## Al6Se5S, sheet
LDA results
E_vac − E_CBM: 3.93 eV

## Fe2 O4 Zr1 (Fd-3m)
PBE results
magnetic moment: 1.14 Bohr magnetons per atom

## wurtzite zinc oxide (P63mc), at 2 GPa
HSE06@PBE results
calculated band gap: 2.60 eV
lab value: ZnO (P63mc) at ambient pressure: band gap 3.34 eV

## Nb1 O4 W1 (P21/c), at 4 GPa
SCAN results
near-Fermi-level density of states (DOS, window half-width ≈ 0.4 eV): 0.887 states/eV per atom

## Cd1 Mn1 Te2 (P-3m1)
PBEsol results
cell volume per atom: 25.2 A^3/atom

## Bi2 Cs2 O7 V2 (Imm2)
PBE+U results
lattice parameter along the a axis: 6.125 Å
b lattice parameter: 10.03 Å
lattice parameter c: 10.22 Å

## Hf1 O6 Ru1 Sr2 (I4/m), +0.8% uniaxial strain along [100]
PBEsol results
near-Fermi-level density of states (DOS, window half-width ≈ 0.2 eV): 0.269 states/eV per atom
DOS spin polarization near EF: -92.09 %
largest local magnetic moment (spin contribution): 1.382 μB
strain energy: 0.444 meV atom⁻¹
uniaxial tensile stress (negative in compression): 1.618 GPa

## Pr2CoC4 (Ibam)
PBE results
heat of formation: -0.14 eV atom⁻¹

## Hf3 S5 Te1, atomically thin sheet, +3% biaxial strain in its plane
PET-OMat-S+D3(BJ) (machine-learned potential) results
frequency of the lowest Γ-point optical mode (negative values denote imaginary frequencies): 50.08 cm-1

## rock-salt CsCl (Fm-3m), at 2 GPa
HSE06@PBE results
calculated min. direct gap: 6.551 eV
lab value: CsCl (Pm-3m) at ambient pressure: band gap 8.3 eV

## Ag1 Au2 Sb1 (P-6m2)
WC results
near-Fermi-level density of states (DOS, window half-width ≈ 0.2 eV): 0.325 states/eV per atom
⟨vF⟩: 10.68 10⁵ m/s

## Pd1 Pt1 S1 Te1 (Pmm2)
PBEsol results
remark: doubtful
near-Fermi-level density of states (DOS, window half-width ≈ 0.2 eV): 0.170 states/eV per atom

## delta-molybdenum mononitride (P63mc), +1.5% biaxial strain in the (0001) plane
SevenNet-l3i5 (machine-learned potential) results
cell volume per atom: 10.4 A^3/atom
lab value: unstrained MoN (P63mc): volume 10.01 Å³/atom (diffraction)

## Fe1 Li1 P1 (P4/nmm), +1.5% uniaxial strain along [110]
LDA results
near-Fermi-level density of states (DOS, window half-width ≈ 0.2 eV): 0.503 states/eV per atom

## silica (Fd-3m), +2.4% uniaxial strain along [111]
non-SCC DFTB (tight binding) results
frequency of the lowest Γ-point optical mode (negative values denote imaginary frequencies): -105.9 cm-1

## bct tin (I4/mmm)
PBEsol results
near-Fermi-level density of states (DOS, window half-width ≈ 0.2 eV): 0.530 states/eV per atom
⟨vF⟩: 15.51 10⁵ m/s